Compound & Space group & Case & Method & Remark & Result & experiment \\
\hline
rock-salt ScN & Fm-3m & - & LAK & - & average volume per atom 12 Å3/atom & volume 11.46 Å³/atom (diffraction) \\
orthorhombic Co$_2$IrW$_2$B$_5$ & Imm2 & - & PBE & - & heat of formation -0.2 eV per atom & - \\
tetragonal MnNaP & P4/nmm & -1.5% (100) biaxial strain & PBEsol & - & cell parameter along the c axis 6.920 Å; ρ 3.808 g/cm3; mean nearest-neighbour distance 2.461 Å; minimum first-shell distance around Na 2.869 Å; largest Na–ligand distance in the first coordination shell 3.279 Å; perpendicular strain ε$_⊥$ along the (100) normal 1.383 % & unstrained MnNaP (Cu2Sb type, P4/nmm): density 3.13 g/cm³ (measured density) \\
rhombohedral ordered Hg$_{0.5}$Cd$_{0.5}$Se$_{0.5}$Te$_{0.5}$ & R3m & - & Stillinger-Weber (force field) & - & average volume per atom 31 Å3/atom & - \\
monoclinic Ti$_4$N$_4$SO & Cm & +2.25% shear deformation between [001] and [010] & PBE & - & directionally averaged hole effective mass (harmonic mean) 3.285 m₀ & - \\
TiNbO4 & Cmmm & - & PBE & - & ρ 4.997 g/cm3; mean nearest-neighbour distance 2.003 Å; lattice parameter a 6.683 Å; b lattice parameter 6.825 Å; cell parameter along the c axis 2.984 Å; mean Nb-site bond distance (CN = 6) 2.040 Å & - \\
monoclinic PtZrS$_4$ & P2/c & - & optB88-vdW & doubtful: it includes the strain energy of another functional's geometry & heat of formation -1.1 eV per atom & - \\
Hg2Mg3S4Se & R3m & - & PBEsol & doubtful: the gap is so narrow that the bands may be inverted & electron effective mass m* 0.08 m₀ & - \\
BiSbSe2Te & - & sheet & SCAN & - & E$_{vac}$ − E$_{CBM}$ 4.9 eV & - \\
trigonal CrWTaC & P-3m1 & - & LDA & - & density of states within about 0.2 eV of the Fermi energy 0.807 states/eV per atom & - \\
WVS3Se & P3m1 & - & PBE & - & magnetization M 0.1 μB per atom & - \\
rhombohedral ordered ZnSn$_{0.5}$Si$_{0.5}$O$_3$ & R3 & +1.2% (0001) biaxial strain & PBEsol & - & perpendicular strain ε$_⊥$ along the (0001) normal -0.849 % & - \\
rhombohedral boron phosphide & R-3m & - & PBE+D3(BJ) & - & calculated minimum direct band gap 2.476 eV & BP (F-43m): smallest direct gap 4.25 eV (film, photo- and electroreflectance) \\
ferroelectric sodium nitrite & - & +2% uniaxial deformation along [010] & PBE+D3 & - & strain energy 0.772 meV/atom; applied uniaxial stress (σ > 0 for tension) 1.041 GPa & - \\
monoclinic ordered CoNiGe$_{0.5}$Si$_{1.5}$ & Pm & ε$_{biax}$ = +2.4% in the (001) plane, all other strains zero & PBEsol & - & calculated bandgap 0.0 eV & - \\
cubic Co$_2$Sc & Fd-3m & - & PET-OMat-S (machine-learned potential) & - & bulk elastic modulus 118 GPa & - \\